| Compound | Space group | System | observed | Functional | Bulk modulus K [GPa] |
|---|---|---|---|---|---|
| Hf2Au | I4/mmm | - | - | PET-OMAD-S (machine-learned potential) | 131 |
| graphite (C) | P63/mmc, No. 194 | under 8 GPa pressure | C (graphite, P63/mmc) at ambient pressure: bulk modulus = 35.8 GPa (single crystal, 298 K, Reuss value from single-crystal elastic constants) | rev-vdW-DF2 | 221 |
| cubic Ta3NbC4 | Pm-3m, No. 221 | - | - | GGA-PBEsol | 340 |
| tetragonal Al3GaN4 | P-4m2, No. 115 | - | - | PET-OMAD-S (machine-learned potential) | 191 |
| tetragonal TaTiW2 | P4/mmm, No. 123 | - | - | MACE-MPA-0 (machine-learned potential) | 204 |
| rocksalt CaSe | - | uniaxial strain ε = +1% along [001] | unstrained CaSe (Fm-3m): bulk modulus = 51 GPa | GGA-PBEsol | 51 |
| tetragonal Sc3GaN4 | I4/mmm, No. 139 | - | - | PET-OMAD-S (machine-learned potential) | 200 |
| zinc-blende InAs | F-43m | - | bulk modulus = 58 GPa (cubic) | PET-OMAD-S (machine-learned potential) | 54 |
| monoclinic GaAl2P2Sb | Cm, No. 8 | - | - | PET-OMat-S (machine-learned potential) | 66 |
| w-BN | P63mc | +0.8% biaxial strain in the (11-20) plane | unstrained BN (wurtzite, P63mc): bulk modulus = 400 GPa (300 K) | GGA-PBEsol | 365 |
| Mg2Si | Fm-3m | - | bulk modulus = 55 GPa (Voigt average from measured stiffnesses) | GGA-PBEsol | 57 |
| cubic Laves phase YAl2 | - | - | bulk modulus = 80 GPa | PET-OMAD-S (machine-learned potential) | 74 |
| rock-salt ScSb | Fm-3m | - | bulk modulus = 58 GPa | GGA-PBEsol | 73 |
| hexagonal HfTaNb2N4 | P-6m2, No. 187 | - | - | GGA-PBEsol | 329 |
| tetragonal MgZn3Se4 | I-42m, No. 121 | - | - | PET-MAD-S 1.6 (machine-learned potential) | 57 |
| cubic KMgH3 | Pm-3m, No. 221 | - | - | GGA-PBEsol | 37 |
| tetragonal CaNi2As2 | I4/mmm, No. 139 | - | - | PET-OMAD-S (machine-learned potential) | 93 |
| trigonal GeSi3 | P3m1, No. 156 | - | - | PET-OMAD-S (machine-learned potential) | 83 |
| Heusler ZrCu2In | - | - | - | GGA-PBEsol | 133 |
| orthorhombic ZnO | Cmc21, No. 36 | - | ZnO (wurtzite (B4), P63mc): bulk modulus = 136 GPa (powder, 300 K, high-pressure XRD) | GGA-PBEsol | 145 |
| Pd | Fm-3m | - | bulk modulus = 189 GPa (fcc, 293 K, adiabatic) | SevenNet-l3i5 (machine-learned potential) | 166 |
| rocksalt LiF | - | - | bulk modulus = 64.3 GPa (B1 (rock salt), ultrasonic measurement) | GGA-PBEsol | 73 |
| trigonal SrAlGeH | P3m1, No. 156 | - | - | GGA-PBEsol | 52 |
| hexagonal PtRhCu6 | P-6m2, No. 187 | - | - | MACE-MPA-0 (machine-learned potential) | 153 |
| cubic Rb2S | - | (001) plane strained biaxially by +1.6% | - | GGA-PBEsol | 17 |
| Os | P63/mmc | - | bulk modulus = 395 GPa (hcp) | GGA-PBEsol | 435 |
| BaMg2Bi2 | C2/m | - | - | PET-OMAD-S (machine-learned potential) | 32 |
| 9R Li | - | - | Li (Im-3m): bulk modulus = 13.3 GPa (single crystal, from single-crystal elastic constants) | GGA-PBEsol | 14 |
| trigonal Mg3Sb2 | - | under 1 GPa pressure | Mg3Sb2 (trigonal CaAl2Si2-type, P-3m1) at ambient pressure: bulk modulus = 38 GPa (300 K, equation of state fit to powder XRD) | PET-OMAD-S (machine-learned potential) | 47 |
| cubic SrLa3 | Pm-3m, No. 221 | - | - | DFT-LDA | 26 |
| β-Tl | - | - | Tl (P63/mmc): bulk modulus = 36.4 GPa (isothermal) | DFT-LDA | 44 |
| hexagonal Ru3Ni | P-6m2, No. 187 | - | - | GGA-PBEsol | 307 |